Formula  Space group  System  Theory  Remark  Mean atomic volume [Å^3/atom]  measured
Cu3Au-type Cu3Pt  -  +1.5% uniaxial strain along [110]  MEAM (force field)  -  12.8  -
Sn2Hf2C3O  No. 166  at 15 GPa  r²SCAN  -  12.3  -
NiAgRh3  Cm  -  PBEsol  -  13.6  -
cubic perovskite NbKO3  -  -1% uniaxial strain along [001]  HSE06  -  12.5  unstrained NbKO3 (P4mm): volume = 12.98 Å³/atom (diffraction)
MgGeO3 ilmenite  -  -0.5% uniaxial strain along [0001]  rigid-ion Morse (force field)  -  9.9  unstrained MgGeO3 (R-3): volume = 9.67 Å³/atom (diffraction)
Nb2C  No. 164  -  r²SCAN  -  14.1  -
LiNbRhAl  F-43m  -  r²SCAN  -  14.3  -
C3Si  No. 51  -  LDA  -  7.9  -
C22H10Cl4N2  No. 2  at 6 GPa  HSE06+D3  -  9.8  C22H10Cl4N2 (P-1) at ambient pressure: volume = 12.57 Å³/atom (174 K, diffraction)
ordered Ta0.25Nb0.75As0.5P0.5  No. 8  +1.5% biaxial strain in the (001) plane  PET-OMat-S+D3(BJ) (machine-learned potential)  -  16.7  -
PdRu9Fe2  No. 123  -  r²SCAN  doubtful  13.5  -
In2BN3  No. 156  -  PBEsol  -  12.2  -
Rb2GeClBr3  No. 71  -  PET-OMAD-S (machine-learned potential)  -  34.1  -
InAlGa4N6  No. 146  -1% biaxial strain in the (11-20) plane  PBEsol  -  11.7  -
SnCu2P2  No. 164  -  PBEsol  -  16.5  -
La2AsSb  Fd-3m  -  PET-OMAD-S (machine-learned potential)  -  31.4  -